Computed values

According to DFT-PBE, NbO$_6$PbSr$_2$ in P4/mmm has a density of states within about 0.2 eV of the Fermi energy of 0.086 states/eV per atom.

According to optB86b-vdW, CoNb$_2$Ru in P4/mmm (remark: not the ground state) has a magnetic moment per atom of 0.39 Bohr magnetons per atom.

According to DFT-PBEsol, NiSc in Pm$\bar{3}$m (biaxial ε$_∥$ = +3%, (001) plane) has a lowest zone-centre optic mode frequency (negative when imaginary) of 184.9 cm-1.

According to DFT-PBEsol, Cr$_2$N$_5$Ti$_2$Zr in R3m has a density of states within about 0.2 eV of the Fermi energy of 0.365 states/eV per atom, a spin polarisation near the Fermi level of -16.39 % and a maximum site-projected spin moment of 2.220 μB.

According to PET-OMat-S (machine-learned potential), C$_2$Ge$_2$HfSi$_3$ in Pm has a bulk elastic modulus of 117 GPa.

According to DFT (LDA), δ-TaN in Fm-3m (remark: doubtful) has a density of states within about 0.2 eV of the Fermi energy of 0.381 states/eV per atom.

At the rVV10 level, WMo3S8 in P-6m2 (-1.6% biaxial strain in the (0001) plane) shows an average volume per atom of 18.1 Å3/atom.

According to DFT-PBEsol, Cs$_2$I$_3$Rb in I4/mmm (+1.5% strain applied along the [001] axis) has a cell length a of 5.331 angstrom, a lattice constant c of 22.92 angstrom, a density ρ of 3.732 g cm⁻³, an average nearest-neighbor distance ⟨d$_{NN}$⟩ of 3.753 angstrom, a minimum first-shell distance around Rb of 3.736 angstrom and a first-shell Rb bond distance (max.) of 3.769 angstrom.

According to DFT-PBEsol, cubic perovskite CaCsF$_3$ (applied [110]–[001] shear of +1.12%) has a lowest zone-centre optic mode frequency (negative when imaginary) of 83.08 cm-1, an average electronic part of the relative permittivity of 2.399 and a n$_{avg}$ (long-wavelength limit, mean over directions) of 1.549.

According to rigid-ion Morse (force field), Mn$_2$O$_6$TiZr in R3 (remark: without LO-TO splitting) has a top zone-centre optical mode of 783 cm-1.

According to revTPSS, zinc blende SiSn (remark: doubtful: it includes the strain energy of another functional's geometry) has an enthalpy of formation of 0.16 eV atom⁻¹.

According to DFT-r2SCAN, HfO$_4$Zr in P$\bar{4}$m2 (+3% (100) biaxial strain, out-of-plane dimension fixed) has an energy relative to the unstrained structure of 22.85 meV atom⁻¹ and an average in-plane normal stress (+ tensile, − compressive) of 9.859 GPa.

At the DFT-PBEsol level, BaBi$_2$CaGa$_2$ in P2/m (+2.4% strain applied along the [100] axis) shows a first-shell Ba bond distance (max.) of 3.726 angstrom and an average transverse strain of -0.454 %.

According to DFT-PBE, CdZnSSe in P3m1 has an average volume per atom of 24.8 Å3/atom.

According to DFT (LDA), O$_2$W in Pa$\bar{3}$ has a density of states within about 0.4 eV of the Fermi energy of 0.947 states/eV per atom.

As measured, GePt (Pnma) has a volume of 16.08 Å³/atom (diffraction). According to DFT-PBEsol, GePt in P6$_3$mc has an average volume per atom of 16.8 Å3/atom.